{"compound": "RbGaAs", "space_group": "C2/m", "method": "r²SCAN+rVV10", "CBM effective mass [m0]": 0.23}
{"compound": "Y₂Ni₂Ga₇Ge", "space_group": "I4mm", "method": "r2SCAN meta-GGA", "free-carrier plasma energy without interband screening [eV]": 4.51, "minimum unscreened ħω_p over polarizations [eV]": 2.19, "lowest-energy plasmon [eV]": 14.83, "solar absorptance αs (opaque) [%]": 37, "light transmittance τv of a 10 nm layer [%]": 16, "width of the energy range where the principal components of Re ε differ in sign [eV]": 0.00}
{"compound": "Ni₃ZnGa₃", "space_group": "Ia3̄d", "method": "r2SCAN meta-GGA", "atomic volume [Å^3/atom]": 13.0, "measured": "volume = 13.33 Å³/atom (diffraction)"}
{"compound": "Rb2CeUO6", "space_group": "Fm-3m", "method": "r²SCAN + SOC", "hole-band spin splitting [meV]": 0.00, "spin-splitting parameter α of the valence band [eV Å]": 0.00, "magnitude of the conduction-band spin splitting [meV]": 0.00, "spin-splitting coefficient αCB [eV Å]": 0.00}
{"compound": "Sr₈CoMn₂N₈", "space_group": "C2/m", "method": "HSE06 hybrid DFT", "calculated energy gap for one spin direction [eV]": 1.61}
{"compound": "tetragonal sodium niobate", "space_group": "P4/mbm", "method": "HSE06 hybrid DFT", "calculated minimum direct band gap [eV]": 3.34, "calculated Eg^SOC [eV]": 2.97, "measured": "NaNbO3 (Pbcm): smallest direct gap = 4.45 eV (295 K, spectroscopic ellipsometry), band gap = 3.4 eV (photoconductivity)"}
{"compound": "Ca₆Au₂P", "space_group": "P2₁/c", "method": "r2SCAN meta-GGA", "plasma frequency [eV]": 2.14, "√⟨v_F²⟩ [×10⁵ m/s]": 3.60, "figure of merit ρ0λ [×10⁻¹⁶ Ω m²]": 41.1, "lowest Drude plasma frequency [eV]": 1.86, "maximum plasma frequency [eV]": 2.27, "product of resistivity and electron mean free path along the most favourable axis [×10⁻¹⁶ Ω m²]": 36.8}
{"compound": "C6H7N3O", "space_group": "C2/c", "method": "r²SCAN + SOC", "hole-band spin splitting [meV]": 0.00, "spin-splitting parameter α of the valence band [eV Å]": 0.00, "magnitude of the conduction-band spin splitting [meV]": 0.00, "spin-splitting coefficient αCB [eV Å]": 0.00}